At the PBE level, Co3O4 (cobaltosic oxide) (Fd-3m) (at 3 GPa) shows a net spin moment of 0.00 μ_B/atom. At the MACE-MPA-0 (machine-learned potential) level, ordered Si0.5Ge0.5 (Fm-3m) shows a mean atomic volume of 17.9 Å³/atom. According to r²SCAN, LiNbO3 (lithium metaniobate) (C2/m) (remark: doubtful: it includes the strain energy of another functional's geometry) has a structural energy difference relative to the R-3c form of 34.55 meV/atom. At the Stillinger-Weber (force field) level, HgZnSSe (R3m) shows a bulk modulus K of 68 GPa. According to SevenNet-l3i5 (machine-learned potential), Ga2AlP3 (P3m1) has a mean atomic volume of 20.8 Å³/atom. According to SevenNet-0 (machine-learned potential), PNbO4 (Cmcm) has a mean atomic volume of 11.6 Å³/atom. According to PBEsol, Hf2SnO6 (P-3m1) (on the lattice of Hf2TiO6) has a hole effective mass mh* harmonically averaged over directions of 0.940 m0. At the WC level, B2 CoGa (Pm-3m) (-3.6% uniaxial strain along [110]) shows a density of electronic states g(E) within roughly 0.2 eV on either side of the Fermi level of 0.550 states/eV per atom and a mean carrier speed at the Fermi energy of 3.256 10⁵ m/s. In the lab, MgS (cubic, Fm-3m) shows a density of 2.68 g/cm³ (298 K). At the PBE level, wurtzite MgS (P63mc) shows a density of 2.030 g/cm3, a mean NN distance of 2.463 Å, a lattice parameter a of 4.051 Å, a unit-cell parameter c of 6.486 Å and an average nearest-neighbor distance at the 4-coordinate Mg site of 2.465 Å. At the revPBE+D3(BJ) level, Zn2GeSiN4 (Pc) shows an electron effective mass of 0.27 m0. At the PET-OMAD-S (machine-learned potential) level, K2HCl (P4/mbm) shows a heat of formation of -1.03 eV atom⁻¹. At the PBEsol level, InAlPAs (P3m1) shows a mean atomic volume of 24.1 Å³/atom. According to PBEsol, rock-salt scandium monobismuthide (Fm-3m) (remark: without LO-TO splitting) has a maximum zone-center phonon frequency (no LO-TO splitting) of 194 cm^-1. At the PBEsol level, Zn3S2Se (P3m1) (-4.5% biaxial strain in the (0001) plane, other dimensions held) shows a theoretical band gap of 1.64 eV. Experiment gives unstrained NiTiO3 (R-3) a saturation moment per atom of 0.446 μB (in a saturating field, 1.5 K, pulsed-field magnetisation). At the PBE level, ilmenite-type nickel titanium trioxide (+2.4% uniaxial strain along [1-100]) shows a net spin moment of 0.40 μ_B/atom. At the PBE level, MnFe4Pt2Pd3 (Pm) (on the lattice of MnFe4Pt2Ni3) shows a net spin moment of 1.63 μ_B/atom. At the PBE level, pyrochlore Sb2Pb2O7 shows a heat of formation of -1.30 eV atom⁻¹. At the PBE level, InPb2BiO6 (Fm-3m) shows a mean atomic volume of 15.1 Å³/atom. According to LDA, YSc4Al2N7 (I4mm) (-0.8% biaxial strain in the (100) plane) has a theoretical band gap of 0.00 eV. At the PBEsol level, AuBiCr2O6 (Pmm2) shows a mean atomic volume of 12.1 Å³/atom. At the PBE+U level, orthorhombic perovskite thulium nickelate (remark: 4f levels left out) shows a theoretical E_CBM − E_VBM over the mesh k-points only (may exceed the true Eg, taken as 0 if below 0.1 eV) of 0.00 eV. At the PET-OMAD-S (machine-learned potential) level, MoReS2Te2 (Imm2) (-1.2% biaxial strain in the (001) plane) shows a strain energy Es of 1.986 meV/atom and an average in-plane stress (tensile positive) of -1.286 GPa. According to r²SCAN, Ba2PbAs2 (Cmc21) has a hole effective mass mh* harmonically averaged over directions of 0.295 m0. According to r2SCAN+rVV10, SnSO4 (tin(II) sulfate) (Pnma) has a theoretical band gap of 4.46 eV. According to PBEsol, ScBa2NbO6 (P4/mmm) (+4.5% biaxial strain in the (001) plane, other dimensions held) has a strain energy Es of 59.31 meV/atom and an average in-plane stress (tensile positive) of 13.80 GPa. According to PET-OMat-S (machine-learned potential), MoCoAl10 (R-3) has a Hill shear modulus of 60.23 GPa, a Young's modulus (Voigt–Reuss–Hill average) of 153.8 GPa, an elastic constant C11 of 184.3 GPa, an elastic constant C12 of 64.95 GPa, an elastic constant C13 of 78.60 GPa and an elastic constant C33 of 230.2 GPa. According to MACE-MPA-0 (machine-learned potential), YIr5 (P6/mmm) has an elastic constant C44 of 83.70 GPa, a ν (Hill average) of 0.342, an isotropic aggregate VP of 4.609 km/s, a transverse acoustic velocity vT in polycrystalline form of 2.256 km/s and a Debye temperature from elastic wave velocities of 290.3 K. At the PBE level, PtFe5 (Cmmm) shows a heat of formation of -0.05 eV atom⁻¹. At the WC level, B2 CaTl shows a theoretical band gap of 0.00 eV. At the B3LYP level, GeSc2Se2Te2 (Imm2) (-3.6% uniaxial strain along [001]) shows a theoretical band gap of 1.50 eV. According to GFN1-xTB (tight binding), ordered In0.5Ga0.5N (Cm) (-1.5% uniaxial strain along [010], other dimensions held) has a strain energy Es of 1.452 meV/atom and a uniaxial normal stress (compression negative) of -2.130 GPa. According to PBEsol, Ti3Ru2Al3 (Pmm2) (-0.8% uniaxial strain along [100]) has a density of electronic states g(E) within roughly 0.2 eV on either side of the Fermi level of 0.821 states/eV per atom, a spin polarisation near the Fermi level of -0.41 % and a largest local spin magnetic moment μ_spin of 0.045 μ_B.